With DFT-r2SCAN, we obtain for intermetallic TiNb [Imma, #74] (remark: doubtful) a λ_e-ph of 1.640 and a conduction-electron mean free path at 300 K of 1.151 nm. Experimentally, TiNb (alloy, Im-3m) has an electron–phonon coupling constant of 0.888 (by McMillan's formula, McMillan formula).